GGA-PBE predicts that Ag2CuSn (Pmm2) (+2% biaxial strain in the (001) plane) has an a of 4.812 Å, a b of 6.107 Å, a c of 4.964 Å, a mass density of 9.061 g/cm^3, a ⟨dNN⟩ of 2.861 Å and a minimum distance from Cu to its nearest neighbors of 2.877 Å.
LAK predicts that sodium hexachlorotitanate(IV) (Na2TiCl6) (Fm-3m) (remark: doubtful: it includes the strain energy of another functional's geometry) has an E_form of -1.94 eV atom⁻¹.
WC predicts that Rb2FBr (P4/mbm) (-1% uniaxial deformation along [100]) has a strain energy Es of 0.274 meV per atom and a longitudinal stress in uniaxial tension (+) or compression (−) of -0.304 GPa.
HSE06@PBE predicts that Ga3AlP2As2 (Pmm2) (-1% uniaxial strain along [001]) has a theoretical lowest direct bandgap of 1.864 eV.
GGA-PBE gives VSi2C2Sn (P3m1) a density of states within about 0.4 eV of the Fermi energy of 0.453 states/eV per atom, a spin polarization near EF of 6.78 % and a largest atomic spin magnetic moment of 1.933 μ_B.
GGA-PBEsol predicts that ordered In0.5Ga0.5Sb (Pmmn) (at a pressure of 6 GPa) has a density of states within about 0.2 eV of the Fermi energy of 0.420 states/eV per atom.
GGA-PBEsol predicts that ordered Hf0.2Zr0.8O2 (I4/m) ((001)-plane biaxial strain: +0.75%) has an a of 8.057 Å, a c of 5.043 Å, a mass density of 7.135 g/cm^3, a ⟨dNN⟩ of 2.192 Å, a minimum distance from O to its nearest neighbors of 2.187 Å and a first-shell O bond distance (max.) of 2.204 Å.
PET-OMat-S (machine-learned potential) gives ZnCdTe2 (P-4m2) (+3.6% biaxial strain in the (001) plane, other dimensions held) (remark: without LO-TO splitting) a top zone-centre optical mode of 146 cm⁻¹.
PBE+D3(BJ) gives indium(II) sulfide (InS) (P6_3/mmc) (relaxed from P63/mmc) a theoretical lowest direct bandgap of 0.756 eV. In experiments on InS (orthorhombic, Pnnm), the smallest direct gap is 2.58 eV (single crystal, 10 K, optical absorption).
revPBE gives H2PbFe2As2O10 (C2/m) (remark: doubtful: it includes the strain energy of another functional's geometry) an E_form of -1.04 eV atom⁻¹.
LDA gives MoSeTe (P-6m2) ((0001)-plane biaxial strain: -1.5%) a theoretical lowest direct bandgap of 0.896 eV.
HSE06@PBE predicts that edgarbaileyite (Hg6Si2O7) (-0.8% uniaxial deformation along [100]) has a theoretical lowest direct bandgap of 2.562 eV.
GGA-PBEsol predicts that TaAl (Cmmm) has a mean atomic volume of 16.5 Å3/atom.
GGA-PBE predicts that TiTaRu2 (P4/mmm) (+1% biaxial strain in the (001) plane) has an average vF of 3.013 10⁵ m/s.
PET-OMAD-S (machine-learned potential) gives CSi3 (P-4m2) (remark: without LO-TO splitting) a top zone-centre optical mode of 650 cm⁻¹.
GGA-PBEsol gives VNF (Cmmm) (remark: not the ground state) an a of 6.268 Å, a b of 6.962 Å, a c of 2.872 Å, a mass density of 4.449 g/cm^3 and a ⟨dNN⟩ of 1.917 Å.
GGA-PBEsol gives RuAg (P6_3/mmc) an E_form of 0.59 eV atom⁻¹.
GGA-PBE predicts that BaSrHf2O6 (P4/mmm) has a mean atomic volume of 14.6 Å3/atom.
GGA-PBE gives GdCo5 (P6/mmm) (uniaxial [0001] strain of -4.5%, laterally clamped) a theoretical electronic band gap of 0.00 eV.
GGA-PBE predicts that nickeline (NiAs) (P63/mmc) has an E_form of -0.29 eV atom⁻¹. Measurements on it find a formation enthalpy of -72 kJ/mol, or -0.373 eV/atom (hexagonal, 298 K).
GGA-PBEsol predicts that TlSe-type InGaSe2 (I4/mcm) (+1.5% biaxial strain in the (110) plane) has a strain energy Es of 2.269 meV per atom and a mean biaxial stress (tension positive) of 1.024 GPa.
GGA-PBEsol predicts that CuZn2ScSe4 (I-42m) ((001)-plane biaxial strain: -2%) has a theoretical electronic band gap of 1.22 eV.
MACE-MPA-0 (machine-learned potential) gives Sr2FeO3F (P4/nmm) (+1% biaxial strain in the (001) plane) a strain energy Es of 1.594 meV per atom and a mean biaxial stress (tension positive) of 1.720 GPa.
LDA gives Pt4GeSi3 (Pm) (-2.4% biaxial strain in the (100) plane) a density of states within about 0.2 eV of the Fermi energy of 0.259 states/eV per atom.